Simulation summary

MoKCs₂I₆ in Fm3̄m
functional: DFT-HSE06
magnetic moment per atom: 0.30 μB/atom

AlGa₂InP₄ in P4̄m2, ε_biax = +1% in the (001) plane
functional: GFN1-xTB (tight binding)
total energy per atom referenced to zero strain: 1.358 meV/atom
⟨σ∥⟩ (tension positive): 0.936 GPa

RbGeSbBr₆ in P312, [0001] axis strained uniaxially by -1%
functional: DFT-r2SCAN
average volume per atom: 38.3 A^3/atom

AgCu₂Ru₃ in P3m1
functional: MACE-MPA-0 (machine-learned potential)
average volume per atom: 14.0 A^3/atom

Y₂MgO₄ in Imma
functional: DFT-PBEsol
lowest zone-center optical phonon frequency (negative if imaginary): 101.2 cm⁻¹
one-third of the trace of the high-frequency dielectric tensor: 3.905
orientation-averaged phonon thermal conductivity at 300 K: 6.350 W m⁻¹ K⁻¹
directionally averaged lattice thermal conductivity at 300 K without isotope scattering: 6.357 W m⁻¹ K⁻¹
n∞ (orientational average): 1.976

CoNb₂ in I4/mcm, (110) biaxial strain, ε∥ = +3%, ε⊥ = 0
functional: DFT-PBEsol
density of states N(E) averaged over approximately EF ± 0.2 eV: 0.984 states/eV per atom
total energy per atom referenced to zero strain: 36.94 meV/atom
⟨σ∥⟩ (tension positive): 12.16 GPa

GaMn₂Ta in P4/mmm
functional: DFT-HSE06
magnetic moment per atom: 1.48 μB/atom

ScLiSSe in Cc
functional: DFT-PBEsol
one-third of the trace of the high-frequency dielectric tensor: 5.011
n∞ (orientational average): 2.239

FrCdCl3 in Pm-3m, +0.75% shear strain between [110] and [001]
functional: DFT-r2SCAN
average distance from each atom to its closest neighbor: 2.859 Å
distance from cadmium to the closest atom in its first coordination shell: 2.642 Å
maximum first-shell Cd–neighbour separation r_max: 2.642 Å

SrAu2GeS2Se2 in C2, on the lattice of SrAg2GeS2Se2
functional: DFT (LDA)
calculated band gap: 0.00 eV

Au3InSb2 in I4/mmm, +3.6% shear strain between [100] and [001]
functional: DFT-PBEsol
density of states N(E) averaged over approximately EF ± 0.2 eV: 0.427 states/eV per atom
total energy per atom referenced to zero strain: 0.375 meV/atom
shear component of the stress tensor: 0.171 GPa

cubic CaSiO₃ perovskite in Pm3̄m, [001] axis strained uniaxially by -1%
functional: MACE-MPA-0+D3(BJ) (machine-learned potential)
remark: without LO-TO splitting
highest-frequency Γ mode without LO–TO splitting: 773 cm⁻¹

Te in P3₁21, 1.5 GPa
functional: TASK
calculated band gap: 0.46 eV
lab value: Te (P3121) at ambient pressure: band gap 0.33 eV

A15 IrMo₃, [111] axis strained uniaxially by +2%
functional: DFT-PBEsol
calculated band gap: 0.00 eV
lab value: unstrained IrMo3 (Pm-3n): band gap 0 eV (a metal, no gap)

NiAs-type NbS in P6₃/mmc, [11̄00] axis strained uniaxially by +1%
functional: DFT (LDA)
remark: without LO-TO splitting
highest-frequency Γ mode without LO–TO splitting: 406 cm⁻¹

Sn₂HgPb₂S₅ in R3̄m
functional: DFT-PBEsol
remark: doubtful: the cell is unstable against strain in DFT
C11: 55.79 GPa
C12: 90.19 GPa
C13: 50.30 GPa
C33: 84.54 GPa
C44: -54.69 GPa